Simulation summary

Within GGA-PBE, CeB$_{6}$ (Pm$\bar{3}$m) is found to have a highest spin moment of any atom of 0.600 μ_B. When it is measured, the ordered moment is 0.7 μB (CaB6 type, for Ce, 1.3 K). Within GGA-PBE, MnHgTe$_{2}$ (P$\bar{4}$m2) is found to have a highest spin moment of any atom of 4.084 μ_B. A (111) slab of PtFe$_{3}$ (thickness ≈ 9 Å, Cu substituted for the outermost Fe) was studied in GGA-PBE, where its highest spin moment of any atom equals 2.849 μ_B. The neutral V$_{Ba}$ defect (site 2 of 2) in Ti$_{2}$SnBa$_{3}$O$_{9}$ (Cmm2) (supercell of 30 atoms) was studied in r2SCAN+D3(BJ)-ATM, where its highest spin moment of any atom equals 0.345 μ_B. MnMgBaO$_{3}$ (C2) was studied in GGA-PBE, where its highest spin moment of any atom equals 4.202 μ_B. Within GGA-PBEsol, a neutral Sc vacancy in SrSc2ZrO6 (Pmc21) (40-atom cell) is found to have a highest spin moment of any atom of 0.576 μ_B. Within GGA-PBE, CuGaInO$_{4}$ (R3m) is found to have a highest spin moment of any atom of 0.625 μ_B. Within vdW-DF-C09, MnGeO$_{3}$ ilmenite is found to have a highest spin moment of any atom of 4.465 μ_B. In the lab, it shows an ordered moment of 4.6 μB (for Mn, 4.2 K, time-of-flight neutron powder diffraction). The neutral V$_{Ga}$ defect (site 2 of 5) in AlGa$_{5}$P$_{4}$As$_{2}$ (P3m1) (supercell of 36 atoms) was studied in r²SCAN, where its highest spin moment of any atom equals 0.204 μ_B. A free-standing 2D crystal of CrI$_{2}$Cl was studied in r²SCAN, where its highest spin moment of any atom equals 2.917 μ_B. CdCl2-type CoCl$_{2}$ (R$\bar{3}$m) was studied in WC, where its highest spin moment of any atom equals 2.444 μ_B. Experiment gives CoCl2 (R-3m) an ordered moment of 3.1 μB (rhombohedral, for Co, neutron diffraction). Zn$_{8}$Cd$_{8}$SbSe$_{11}$Te$_{4}$ (Fmm2) was studied in LDA (remark: doubtful), where its highest spin moment of any atom equals 0.000 μ_B. The (11-20) surface of K4PtNi (R-3m) (5.3 Å film) was studied in GGA-PBEsol (remark: doubtful: the smearing may have much effect on the result), where its highest spin moment of any atom equals 0.257 μ_B. MnC₂O₆ (P2₁/c) was studied in r2SCAN+rVV10, where its highest spin moment of any atom equals 3.033 μ_B. rhombohedral BiFeO3 (R3c) was studied in GGA-PBE, where its highest spin moment of any atom equals 3.703 μ_B. Experiment gives it an ordered moment of 3.7 μB (perovskite, for Fe, neutron diffraction). Within GGA-PBE, KCrS2 (R-3m) is found to have a highest spin moment of any atom of 2.952 μ_B. In the lab, it shows an ordered moment of 3.04 μB (for Cr, powder neutron diffraction). The (110) surface of CrTaO4 (I41md) (4.6 Å film) was studied in GGA-PBEsol, where its highest spin moment of any atom equals 2.236 μ_B. Within r²SCAN, the (11$\bar{2}$0) facet of TlErSeTe (R3m) (4.3 Å thick) is found to have a highest spin moment of any atom of 2.949 μ_B. Within HSE, CoS$_{2}$ (Pa$\bar{3}$) is found to have a highest spin moment of any atom of 1.104 μ_B. As measured, it has an ordered moment of 0.882 μB (pyrite type, single crystal, for Co, 20 K, unpolarised neutron diffraction). Cr$_{2}$MnS$_{4}$ (I4$_{1}$/amd) was studied in LDA, where its highest spin moment of any atom equals 4.015 μ_B. Experiment gives Cr2MnS4 (Fd-3m) an ordered moment of 4.7 μB (powder, for Mn, 4.2 K, neutron diffraction). The Fe$_{Ga}$ defect in AlGaAsSb (Pmm2) (doped with 12.5% iron) was studied in HSE, where its highest spin moment of any atom equals 3.252 μ_B. The Ti$_{Bi}$ defect (site 2 of 2) in a sheet of GeBi$_{2}$Te$_{4}$ (substitution level 1/8) was studied in GGA-PBE, where its highest spin moment of any atom equals 0.936 μ_B. The neutral V$_{P}$ defect in InAl$_{3}$P$_{4}$ (P$\bar{4}$3m) (supercell of 32 atoms) was studied in GGA-PBEsol, where its highest spin moment of any atom equals 0.052 μ_B. Within r²SCAN, the Sn$_{As}$ defect in arsenopyrite (FeAsS) (substitution level 1/12) is found to have a highest spin moment of any atom of 0.843 μ_B. perovskite NiKF$_{3}$ was studied in vdW-DF-cx (remark: not the ground state), where its highest spin moment of any atom equals 1.718 μ_B. In the lab, it shows an ordered moment of 2.2 μB (cubic, for Ni, 4.2 K). A free-standing 2D crystal of MgP$_{2}$TiS$_{6}$ (C2) (layer number N = 1) was studied in HSE (remark: not the ground state), where its highest spin moment of any atom equals 1.356 μ_B. The neutral In$_{Sb}$ defect (next to 1 Al and 3 In) in AlInSb$_{2}$ (P3m1) (supercell of 36 atoms) was studied in r2SCAN0, where its highest spin moment of any atom equals 0.253 μ_B. A free-standing 2D crystal of CrBr$_{3}$ (R$\bar{3}$) (layer number N = 1) was studied in LDA, where its highest spin moment of any atom equals 2.775 μ_B. A free-standing 2D crystal of Ga$_{2}$NiS$_{4}$ was studied in r²SCAN, where its highest spin moment of any atom equals 1.391 μ_B. Within GGA-PBEsol, the neutral V$_{Al}$ defect (next to 6 Al, 2 Ni and 4 W) in Al$_{5}$NiW$_{2}$ (P4/mmm) (supercell of 32 atoms) is found to have a highest spin moment of any atom of 0.001 μ_B. Within r²SCAN, the (0001) facet of hexagonal Gd$_{2}$O$_{3}$ (17.5 Å thick) is found to have a highest spin moment of any atom of 6.752 μ_B. The (110) facet of CoIn (Pm$\bar{3}$m) (8.7 Å thick) was studied in GGA-PBEsol (remark: doubtful), where its highest spin moment of any atom equals 0.626 μ_B.